Calculated properties

* SrSb2B4O12 (C2/c): r2SCAN meta-GGA mean atomic volume 11.6 Å^3/atom
* cubic perovskite barium ruthenate (Pm-3m): r2SCAN meta-GGA mean atomic volume 12.9 Å^3/atom; vs expt.: BaRuO3 (R-3m): volume = 13.78 Å³/atom (diffraction)
* triclinic C14H26N4 (P-1): r²SCAN+rVV10 mean atomic volume 7.7 Å^3/atom; vs expt.: volume = 8.18 Å³/atom (150 K, diffraction)
* orthorhombic Ir2Sb2ScV (Pmn21): r2SCAN meta-GGA mean atomic volume 19.6 Å^3/atom
* AgVOF4 (P21/c): r2SCAN meta-GGA mean atomic volume 13.0 Å^3/atom
* monoclinic Sb4TaV (Cm): r2SCAN meta-GGA mean atomic volume 21.8 Å^3/atom
* hexagonal Ir3LaSi2 (P6/mmm): r2SCAN meta-GGA mean atomic volume 16.8 Å^3/atom
* WC-type tantalum mononitride: r2SCAN meta-GGA mean atomic volume 10.8 Å^3/atom; vs expt.: volume = 10.78 Å³/atom (diffraction)
* tetragonal Ag5Cu2 (I4/mmm): r2SCAN meta-GGA mean atomic volume 15.6 Å^3/atom
* SrMnO4 (P21/c): r²SCAN+U mean atomic volume 14.2 Å^3/atom
* TaCrNi6 (Pmm2): r2SCAN meta-GGA mean atomic volume 11.5 Å^3/atom
* triclinic AgF8HgLi2 (P-1): r2SCAN meta-GGA mean atomic volume 12.6 Å^3/atom
* Cu3ZnV4O14 (P1): r2SCAN meta-GGA mean atomic volume 13.3 Å^3/atom
* Ca2ScPt4Ga3 (P-4m2): r2SCAN meta-GGA mean atomic volume 19.2 Å^3/atom
* NiV2S5 (Cmcm): r²SCAN+rVV10 mean atomic volume 17.5 Å^3/atom
* TiNb2Te4 (C2/m): r2SCAN meta-GGA mean atomic volume 24.7 Å^3/atom
* orthorhombic GaSnV (Pnma): r2SCAN meta-GGA mean atomic volume 19.0 Å^3/atom
* Sc4Pd2ZnIn (R-3m): r2SCAN meta-GGA mean atomic volume 19.1 Å^3/atom
* monoclinic Ca2Cl8MgSn (P2/m): r²SCAN+rVV10 mean atomic volume 26.4 Å^3/atom
* tetragonal Ni3Sc2Sr (P4/mmm): r2SCAN meta-GGA mean atomic volume 17.9 Å^3/atom
* TaNb3Mo (P-1): r2SCAN meta-GGA mean atomic volume 17.5 Å^3/atom
* orthorhombic Al3FeHf (Pnma): r2SCAN meta-GGA mean atomic volume 16.1 Å^3/atom
* orthorhombic RaS3V (Cmc21): r2SCAN meta-GGA mean atomic volume 24.3 Å^3/atom
* tetragonal Ca5Zn3 (P4/mmm): r2SCAN meta-GGA mean atomic volume 28.8 Å^3/atom
* Cu3Au2Si (Cm): r2SCAN meta-GGA mean atomic volume 14.1 Å^3/atom
* monoclinic Au2SeY6 (P21/c): r2SCAN meta-GGA mean atomic volume 28.0 Å^3/atom
* monoclinic AuBaSr4 (C2/c): r2SCAN meta-GGA mean atomic volume 51.1 Å^3/atom
* RbLi2InCl6 (R-3): r²SCAN+rVV10 mean atomic volume 27.2 Å^3/atom
* triclinic H7O9P3Rb2 (P-1): r2SCAN meta-GGA mean atomic volume 13.7 Å^3/atom
* orthorhombic AgBa2O3 (Immm): r2SCAN meta-GGA mean atomic volume 18.2 Å^3/atom
* monoclinic C10H11CrNO2 (P21/m): r²SCAN+rVV10 mean atomic volume 9.8 Å^3/atom
* monoclinic Am3CeCr4O12 (Pm): r²SCAN+U mean atomic volume 11.5 Å^3/atom